{"formula": "cubic Be₃HgTe₄", "sg": "P4̄3m", "case": "+3% biaxial strain in the (110) plane", "xc": "GGA-PBEsol", "cell volume per atom [A^3/atom]": 26.0}
{"formula": "rock-salt scandium monosulfide", "xc": "HSE", "cell volume per atom [A^3/atom]": 17.4, "expt.": "volume 17.23 Å³/atom (diffraction)"}
{"formula": "wurtzite zinc telluride", "xc": "optB88-vdW", "cell volume per atom [A^3/atom]": 29.4, "expt.": "volume 27.59 Å³/atom (diffraction)"}
{"formula": "orthorhombic TiFe₂Co₂Au", "sg": "Imm2", "case": "+1% biaxial strain in the (001) plane", "xc": "CHGNet 0.3.0 (machine-learned potential)", "cell volume per atom [A^3/atom]": 13.0}